Calculated properties

fluorite silicon dioxide / PBEsol / calculated minimum direct band gap: 1.914 eV; vs experiment: SiO2 (P42/mnm): optical gap 8.75 eV (single crystal, 290 K, optical absorption threshold)
LaTaO$_4$ (lanthanum orthotantalate) in #65 / r2SCAN0 / calculated minimum direct band gap: 5.270 eV
α-SnSe in Pnma, +1.2% biaxial strain in the (100) plane / PBEsol / calculated minimum direct band gap: 0.708 eV; vs experiment: unstrained SnSe (orthorhombic, Pnma): smallest direct gap 1.2 eV (300 K)
ZnHgCdS$_3$ in #156 / PBE0@PBE / calculated minimum direct band gap: 2.079 eV
Al$_2$Tl$_2$SSe$_3$ in #156, -1.6% uniaxial deformation along [1$\bar{1}$00] / HSE06 / calculated minimum direct band gap: 1.316 eV
2H-tin(IV) sulfide in #164, biaxial ε$_∥$ = -1.6%, (0001) plane / HSE06@PBE / calculated minimum direct band gap: 2.705 eV; vs experiment: unstrained SnS2 (CdI2 type (C6), P-3m1): smallest direct gap 2.88 eV (direct transition, optical absorption)
Pb$_2$SSe in #123 / HSEsol / calculated minimum direct band gap: 0.695 eV; vs experiment: PbS0.5Se0.5 (alloy, Fm-3m): band gap 0.33 eV (300 K)
Al$_5$Sb$_4$Bi in #160 / HSE06 / calculated minimum direct band gap: 1.590 eV
YSc$_4$N$_5$ in #12 / HSE06 / calculated minimum direct band gap: 1.880 eV
SnSi$_5$C$_6$ in #146, biaxial ε$_∥$ = +0.8%, (0001) plane / GFN1-xTB (tight binding) / calculated minimum direct band gap: 3.072 eV
tetragonal thallium monoselenide in #140 / PBE / calculated minimum direct band gap: 0.683 eV; vs experiment: smallest direct gap 0.99 eV (in the basal plane, polarised optical measurement)
GeSi2N4 in P21/m / HSE06 / calculated minimum direct band gap: 5.064 eV
Sb2STe2 in Cm, at 3 GPa / PBEsol+D3 (remark: doubtful: the gap is so narrow that the bands may be crossed or inverted) / calculated minimum direct band gap: 0.141 eV
BiOF (bismuth oxide fluoride) in #166, -3.6% biaxial strain in (0001), no Poisson relaxation / GW (G0W0 from PBE) / calculated minimum direct band gap: 4.243 eV; vs experiment: unstrained BiOF (P4/nmm): band gap 3.64 eV (optical gap)
cubic boron monoarsenide / HSE06 / calculated minimum direct band gap: 4.127 eV; vs experiment: smallest direct gap 4.12 eV (zinc blende, 300 K, spectroscopic ellipsometry)
Y2ScBN4 in Cm, on the lattice of Y2AlBN4 / r2SCAN+rVV10 / calculated minimum direct band gap: 2.252 eV